Calculated properties

Heusler Fe$_{2}$MnSi by optB86b-vdW (remark: in its own antiferromagnetic order) -> magnetization M 0.00 Bohr magnetons per atom; vs expt.: saturation moment per atom 0.4625 μB (2 K, spontaneous magnetization)
C2 Ge1 Ti3 (P6$_{3}$/mmc, #194) by DFT (PBEsol) -> magnetization M 0.00 Bohr magnetons per atom
A15 Ti$_{3}$Ir by vdW-DF2 -> magnetization M 0.00 Bohr magnetons per atom
C15 SmRh$_{2}$ by r²SCAN+rVV10 (remark: 4f moments left out) -> magnetization M 0.00 Bohr magnetons per atom; vs expt.: saturation moment per atom 0.11 μB (polycrystal, 2 K, vibrating sample magnetometry at 5 T)
K3Cr2P3S12 (P21/c) by r²SCAN+rVV10 (remark: in its own antiferromagnetic order) -> magnetization M 0.00 Bohr magnetons per atom
MgCu2-type TmPt$_{2}$ by DFT (PBEsol) (remark: 4f moments left out) -> magnetization M 0.00 Bohr magnetons per atom
α-Fe2O3 (R-3c) by rVV10 (remark: in its own antiferromagnetic order) -> magnetization M 0.00 Bohr magnetons per atom; vs expt.: saturation moment per atom 0.002 μB (α (hematite), in a saturating field, along perpendicular to [111], weak ferromagnetic moment of canted antiferromagnet)
beta-pyrochlore KOs$_{2}$O$_{6}$ by vdW-DF3-opt2 -> magnetization M 0.00 Bohr magnetons per atom
Gd1 Rh2 Si2 (I4/mmm, #139) by B3LYP (remark: in its own antiferromagnetic order) -> magnetization M 0.00 Bohr magnetons per atom
MnNi (P4/mmm) by HSEsol -> magnetization M 2.50 Bohr magnetons per atom
AuBe5-type ZrNi5 (F-43m) by RPBE -> magnetization M 0.13 Bohr magnetons per atom
Heusler Ni$_{2}$MnSn (Fm$\bar{3}$m, #225) by PBE0 -> magnetization M 1.15 Bohr magnetons per atom; vs expt.: saturation moment per atom 1.002 μB (low-temperature magnetization)
mullite-type BiMn$_{2}$O$_{5}$ by revTPSS (remark: in its own antiferromagnetic order) -> magnetization M 0.00 Bohr magnetons per atom
spinel CdCr$_{2}$O$_{4}$ (Fd$\bar{3}$m, #227) by SCAN (remark: in its own antiferromagnetic order) -> magnetization M 0.00 Bohr magnetons per atom
AuCu3-type TmPt$_{3}$ by rev-vdW-DF2 (remark: 4f moments left out) -> magnetization M 0.00 Bohr magnetons per atom
CeRu4P12 (Im-3) by HSE06+D3 (remark: in its own antiferromagnetic order) -> magnetization M 0.00 Bohr magnetons per atom
Cu2 O5 S1 (C2/m, #12) by revPBE (remark: in its own antiferromagnetic order) -> magnetization M 0.00 Bohr magnetons per atom; vs expt.: CuS0.5O2.5 (alloy, C2/m): saturation moment per atom 0.0575 μB (along b, 1.5 K, neutron diffraction)
C15 ZrZn2 (Fd-3m) by vdW-DF3-opt2 -> magnetization M 0.27 Bohr magnetons per atom; vs expt.: saturation moment per atom 0.04 μB (magnetization measurement)
Be12 Ti1 (I4/mmm, #139) by SCAN -> magnetization M 0.01 Bohr magnetons per atom
Heusler Co2MnSi (Fm-3m) by HSE06 hybrid DFT -> magnetization M 1.27 Bohr magnetons per atom; vs expt.: saturation moment per atom 1.24 μB (L2_1)
R-phase BiFeO$_{3}$ by r2SCAN meta-GGA (remark: in its own antiferromagnetic order) -> magnetization M 0.00 Bohr magnetons per atom; vs expt.: BiFeO3 (perovskite): saturation moment per atom 0.01 μB (in a saturating field, 5 K, weak ferromagnetism of canted antiferromagnet, epitaxial film, SQUID magnetometry)
alpha-TiPt by r²SCAN0 -> magnetization M 0.02 Bohr magnetons per atom
dioptase (CuSiO$_{3}$·H$_{2}$O) by LAK -> magnetization M 0.04 Bohr magnetons per atom
D022 TaPd$_{3}$ by r²SCAN+D4 -> magnetization M 0.00 Bohr magnetons per atom